Calculations on arsenic-site germanium (site 4 of 7) in In6GaAs7 in No. 160 (4.76% Ge substitution) with HSE06 yield a calculated largest energy gap near the Fermi level of 0.317 eV and a calculated E_gap (HOMO-LUMO) of 0.000 eV. With mBEEF, we obtain for Ga substituting for Mg (site 1 of 2) in Mg3Pb5S8 in Amm2 (1 in 6) a calculated largest energy gap near the Fermi level of 0.999 eV and a calculated E_gap (HOMO-LUMO) of 0.000 eV. With RS-DDH, we obtain for Bi substituting for V in GdVO4 in I41/amd (1 in 6) a calculated largest energy gap near the Fermi level of 4.063 eV, a calculated E_gap (HOMO-LUMO) of 4.063 eV, a total spin magnetic moment of the cell of 42 μB and a largest local magnetic moment (spin contribution) of 6.947 μB. With BEEF-vdW, we obtain for germanium-site gold in GeBi2Te4 in No. 166 (1 out of 4) a calculated largest energy gap near the Fermi level of 0.572 eV and a calculated E_gap (HOMO-LUMO) of 0.000 eV. As measured, undoped GeBi2Te4 (R-3m) has a band gap of 0.2 eV. Calculations on MgCd2ZnO4 in No. 12 with TASK yield a calculated largest energy gap near the Fermi level of 1.956 eV and a calculated E_gap (HOMO-LUMO) of 1.956 eV. With HSE06, we obtain for ordered Cs0.5Rb0.5S in No. 44 a calculated largest energy gap near the Fermi level of 2.877 eV and a calculated E_gap (HOMO-LUMO) of 2.877 eV. With DD-r2SCANH, we obtain for La2Cl5At in No. 6 a calculated largest energy gap near the Fermi level of 5.154 eV and a calculated E_gap (HOMO-LUMO) of 5.154 eV. With HSE06, we obtain for Pb4Sn2S3Se3 in No. 1 a calculated largest energy gap near the Fermi level of 0.376 eV and a calculated E_gap (HOMO-LUMO) of 0.376 eV. Calculations on the neutral lead self-interstitial in PbSe2 in No. 58 (24-atom host supercell) with HSE06 yield a calculated largest energy gap near the Fermi level of 1.126 eV and a calculated E_gap (HOMO-LUMO) of 1.126 eV. With HSE06, we obtain for titanium-site zirconium in Ba2TiO4 in No. 14 (1 out of 4) a calculated largest energy gap near the Fermi level of 5.608 eV and a calculated E_gap (HOMO-LUMO) of 5.608 eV. Calculations on N substituting for Sb in InSb in P3m1 (1 in 18) with PBE0+SOC (remark: doubtful: the run may have ended in a false, metastable or unconverged electronic or spin state) yield a calculated largest energy gap near the Fermi level of 0.501 eV and a calculated E_gap (HOMO-LUMO) of 0.501 eV. Experimentally, undoped InSb (cubic, F-43m) has a band gap of 0.18 eV (300 K). Calculations on a neutral missing cadmium atom (site 2 of 2) in Cd4Sn5GeO16 in No. 2 (26-atom host supercell) with HSE06 yield a calculated largest energy gap near the Fermi level of 1.698 eV, a calculated E_gap (HOMO-LUMO) of 1.698 eV, a total spin magnetic moment of the cell of 2 μB and a largest local magnetic moment (spin contribution) of 0.852 μB. Calculations on titanium-site hafnium in K2CdTiO4 in No. 82 (1 out of 4) with vdW-DF3-opt1 yield a calculated largest energy gap near the Fermi level of 2.817 eV and a calculated E_gap (HOMO-LUMO) of 2.817 eV. With HSE06, we obtain for WMo3Se4Te4 in No. 25 a calculated largest energy gap near the Fermi level of 1.213 eV and a calculated E_gap (HOMO-LUMO) of 1.213 eV. With HSE06, we obtain for sulfur-site chlorine (2-fold site) in RbFeS2 in No. 12 (1 out of 20) (remark: doubtful) a calculated largest energy gap near the Fermi level of 1.669 eV and a calculated E_gap (HOMO-LUMO) of 1.669 eV. With HSE06+D3(BJ), we obtain for selenium-site tellurium (site 1 of 2) in ordered HfS1.6Se0.4 in No. 156 (1 out of 6) a calculated largest energy gap near the Fermi level of 0.704 eV and a calculated E_gap (HOMO-LUMO) of 0.704 eV. In the lab, undoped HfS1.6Se0.4 (alloy, P-3m1) shows a band gap of 1.73 eV (300 K, optical absorption edge). Calculations on neutral copper in an interstitial position in ordered In0.6Ga0.4P in No. 44 (30-atom host supercell) with HSE06 yield a calculated largest energy gap near the Fermi level of 1.521 eV and a calculated E_gap (HOMO-LUMO) of 0.000 eV. Calculations on neutral lithium in an interstitial position in InMnGaF6 in No. 149 (27-atom host supercell) with r2SCAN yield a calculated largest energy gap near the Fermi level of 1.299 eV and a calculated E_gap (HOMO-LUMO) of 1.098 eV. Calculations on oxygen-site selenium in Cu2CdO4 in No. 88 (6.25% Se substitution) with DD-RSH-CAM (remark: doubtful: the step to a band edge, which was taken from another method's bands, may not hold here) yield a calculated largest energy gap near the Fermi level of 1.598 eV and a calculated E_gap (HOMO-LUMO) of 1.598 eV. Calculations on the neutral indium self-interstitial in ZnInGaSe3Te in No. 1 (35-atom host supercell) with HSE06 yield a calculated largest energy gap near the Fermi level of 1.148 eV and a calculated E_gap (HOMO-LUMO) of 0.000 eV. Calculations on InAl3P2As2 in P1 with r2SCAN yield a calculated largest energy gap near the Fermi level of 1.379 eV and a calculated E_gap (HOMO-LUMO) of 1.379 eV. Calculations on a neutral In vacancy (site 6 of 6) in In6GaAlN8 in Cm (32-atom cell) with B3PW91 (remark: doubtful) yield a calculated largest energy gap near the Fermi level of 0.974 eV and a calculated E_gap (HOMO-LUMO) of 0.974 eV. With PBEsol, we obtain for thallium-site indium (site 1 of 2) in NaLaTl2I6 in No. 146 (12.5% In substitution) a calculated largest energy gap near the Fermi level of 2.522 eV and a calculated E_gap (HOMO-LUMO) of 2.522 eV. Calculations on a neutral missing indium atom (site 5 of 6) in In6GaAlP8 in No. 160 (48-atom host supercell) with HSE06 (remark: doubtful) yield a calculated largest energy gap near the Fermi level of 0.525 eV. With r2SCAN50, we obtain for MnBi2S4 in No. 12 (remark: not the ground state) a calculated largest energy gap near the Fermi level of 4.223 eV, a calculated E_gap (HOMO-LUMO) of 4.223 eV and a largest local magnetic moment (spin contribution) of 4.676 μB. Calculations on LaSe2 in No. 12 with PBEsol0 yield a calculated largest energy gap near the Fermi level of 2.617 eV and a calculated E_gap (HOMO-LUMO) of 2.617 eV. In experiments on LaSe2 (P21/c), the band gap is 1.06 eV (film, optical transmission). With HSE06, we obtain for In4AlP4As in I-4m2 a calculated largest energy gap near the Fermi level of 1.533 eV and a calculated E_gap (HOMO-LUMO) of 1.533 eV. Calculations on MgV2HfO6 in No. 146 with HSE06 (remark: doubtful) yield a calculated largest energy gap near the Fermi level of 2.313 eV. Calculations on CaB2S4 in Cc with DSH yield a calculated largest energy gap near the Fermi level of 4.287 eV and a calculated E_gap (HOMO-LUMO) of 4.287 eV. With DD-r2SCANH, we obtain for chlorine-site bromine in KClF2 in No. 166 (1 out of 8) a calculated largest energy gap near the Fermi level of 8.133 eV and a calculated E_gap (HOMO-LUMO) of 8.133 eV. With HSE06, we obtain for the neutral tellurium self-interstitial in ordered PbSe0.5Te0.5 in No. 25 (32-atom host supercell) a calculated largest energy gap near the Fermi level of 0.737 eV and a calculated E_gap (HOMO-LUMO) of 0.737 eV. In the lab, undoped PbSe0.5Te0.5 (alloy, Fm-3m) shows a band gap of 0.3 eV (300 K, optical gap). With DD-r2SCANH, we obtain for a neutral scandium antisite on the silver site in Rb2ScAgF6 in No. 148 (40-atom host supercell) (remark: doubtful: the moment doesn't fit the electron count, so bands are partly filled on this k-mesh) a calculated largest energy gap near the Fermi level of 4.411 eV, a calculated E_gap (HOMO-LUMO) of 0.000 eV, a total spin magnetic moment of the cell of 1 μB and a largest local magnetic moment (spin contribution) of 0.844 μB.